DFT results

[GGA-PBE] ordered Cd0.5Zn0.5MnSe2 (space group Pm), biaxial ε∥ = +1.5%, (100) plane: longest distance from Se to its first shell of neighbours = 2.670 Å, strain normal to the (100) plane = -1.244 %
[MACE-MPA-0 (machine-learned potential)] TbYAl4 (space group P6/mmm), biaxial ε∥ = +1.2%, (11-20) plane: volume = 21.3 Å³/atom
[HSEsol] SnSi3O8 (space group Cmmm): calculated smallest direct gap = 5.256 eV
[HSEsol] B4N3As (space group P-6m2), cell parameters taken from B4N3P: calculated band gap = 0.66 eV
[PET-MAD-S 1.6 (machine-learned potential)] Li2HgSn (space group F-43m): shear modulus (Hill average) = 10.98 GPa, Young's modulus (Hill average) = 30.27 GPa, elastic constant C11 = 43.14 GPa, elastic constant C12 = 40.94 GPa, elastic constant C44 = 31.49 GPa, Poisson's ratio (Hill average) = 0.379
[revPBE+SOC] TaTi3Si4 (space group Pmmm), uniaxial [100] strain of +3%: density of states within about 0.2 eV of the Fermi level = 0.605 states/eV per atom
[MACE-MPA-0 (machine-learned potential)] Sr2NbTiO6 (space group P4/mmm): shear modulus (Hill average) = 89.23 GPa, Young's modulus (Hill average) = 227.5 GPa, elastic constant C11 = 283.6 GPa, elastic constant C12 = 124.1 GPa, elastic constant C13 = 94.31 GPa, elastic constant C33 = 322.2 GPa
[PBE+D3(BJ)] RuBiO3 (space group R-3): volume = 14.7 Å³/atom
[GGA-PBE] ordered Na0.5Li0.5V2O4 (space group F-43m): formation energy = -2.26 eV/atom
[GGA-PBE] ordered Hf0.5Zr0.5GeO4 (space group I-4), biaxial ε∥ = -4.5%, (001) plane (remark: doubtful): energy relative to the unstrained cell = 66.36 meV/atom
[GGA-PBEsol] Ca2SnTiO6 (space group P4/mmm): volume = 12.2 Å³/atom
[GGA-PBEsol] MgNiFe4O8 (space group R3m) (remark: not the ground state; doubtful: the cell isn't fully relaxed): net magnetic moment = 0.58 μB/atom; vs expt.: MgNiFe4O8 (alloy, Fd-3m): saturation moment per atom = 0.2132 μB (nanostructure, 5 K, SQUID saturation magnetization)